Computed values

[HSE06+BSE] BiNbO4 (bismuth orthoniobate) in I41/a: Eb (lowest direct exciton) = 0.394 eV, energy of the first bright exciton = 3.849 eV, index of refraction n at a wavelength of 589 nm accounting for electron-hole attraction = 2.539
[PBEsol] RhMnTiSi in F-43m: hole eff. mass (directional harmonic avg.) = 0.324 m_0, Voigt–Reuss–Hill shear modulus = 122.9 GPa, Young's modulus E in the Hill approximation = 315.3 GPa, C11 = 429.3 GPa, C12 = 148.9 GPa
[DD-r2SCANH] CuPS3 in P42/mnm, uniaxially strained by +1.2% along [001]: calculated lowest direct bandgap = 2.539 eV [measured: unstrained CuPS3 (P42/mnm): band gap = 2.2 eV (298 K, UV-vis diffuse reflectance)]
[HSE06] GeSi5 in P3m1, at 1 gigapascals: calculated lowest direct bandgap = 2.242 eV
[r2SCAN+D3(BJ)-ATM] wurtzite GaP in P63mc, -0.75% biaxial strain in the (10-10) plane (remark: without LO-TO splitting): ω_max(Γ) = 387 cm⁻¹ [measured: unstrained GaP (F-43m): highest zone-centre phonon = 364.2 cm⁻¹ (far-infrared ellipsometry)]
[r2SCAN] CoGaAl2 in Cmcm: electron-phonon resistivity at 300 K = 19.7 μΩ·cm
[HSE06] AlGaIn2As2P2 in Cm: avg. distance from As to its 4 NNs = 2.524 Å, avg. distance from P to its 4 NNs = 2.491 Å
[r2SCAN+D3(BJ)-ATM] Bi2PdSrO6 in R3: formation energy per atom = -1.39 eV atom⁻¹
[Stillinger-Weber (force field)] Zn4SeS2Te in Cm: transverse sound velocity vt of the polycrystalline aggregate = 2.717 km/s, elastic-constant Debye temperature TD = 318.9 K
[GW (G0W0 from HSE06)] KN3 in R-3m: calculated band-gap energy = 7.35 eV
[OFR2] CrB-type YSi in Cmcm: V/N = 21.3 Å³/atom
[PBEsol] GaAl3La2Ca2Si4 in Cm: V/N = 21.8 Å³/atom